Computed values

Q: What does PBEsol+D3 give for GaSCl (space group P3m1)?
A: The calculated band gap is 2.4 eV.

Task: estimate the LAK result for NbMo₃Se₇Te (space group P3m1).
Answer: calculated band gap 0.0 eV

Task: estimate the rev-vdW-DF2 result for AuSn₄InSb₄ (space group P2) (uniaxially strained by -0.5% along [001]).
Answer: calculated band gap 0.0 eV

Task: estimate the r2SCAN+D3(BJ)+SOC result for C₂H₄Sb₄ (space group Cc) (under an applied pressure of 3 GPa).
Answer: calculated band gap 0.0 eV

Task: estimate the PBEsol result for Mo6MnFeAl4C4 (space group Cm) (+2.4% uniaxial strain along [010]).
Answer: calculated band gap 0.0 eV

Task: estimate the TPSSh result for Rb₄KI₅ (space group Immm).
Answer: calculated band gap 5.0 eV

Task: estimate the HSE12s result for Sr₃LiPd₃ (space group Cmcm).
Answer: calculated band gap 0.0 eV

Task: estimate the HSE06 result for Ti₅NbC₃ (space group P31m).
Answer: calculated band gap 0.0 eV

Q: What does r2SCAN give for GaGeTe₃ (space group P2₁/m)?
A: The calculated band gap is 0.0 eV.

Q: What does MS-B86bl give for LaPt₂Al₂ (space group P4/nmm)?
A: The calculated band gap is 0.0 eV.

Q: What does DSH give for K₂AgAuSe₂ (space group C2/m)?
A: The calculated band gap is 3.3 eV.

Task: estimate the N12 result for wurtzstannite copper cadmium germanium sulfide (biaxial ε_∥ = -0.5%, (010) plane).
Answer: calculated band gap 0.8 eV
In experiments on unstrained Cu2CdGeS4 (Pmn21), the band gap is 2.04 eV (powder, external quantum efficiency edge).

Q: What does SOGGA give for Pb₂LaTaO₆ (space group R3̄)?
A: The calculated band gap is 2.7 eV.

Q: What does r2SCAN give for MgCdHgSe3 (space group C2221) (on the lattice of MgCdHgS3)?
A: The calculated band gap is 1.8 eV.

Q: What does PBEsol give for Mo2C (space group Pbcn) (+1.5% biaxial strain in the (100) plane, other dimensions held)?
A: The calculated band gap is 0.0 eV.
When unstrained Mo2C (alpha-Mo2C, orthorhombic, Pbcn) is measured, the band gap is 0 eV (a metal, no gap).

Task: estimate the HLE17 result for Li₄HF₃ (space group Pm3̄m) ([111] axis strained by +1.5%, remaining dimensions unchanged).
Answer: calculated band gap 8.7 eV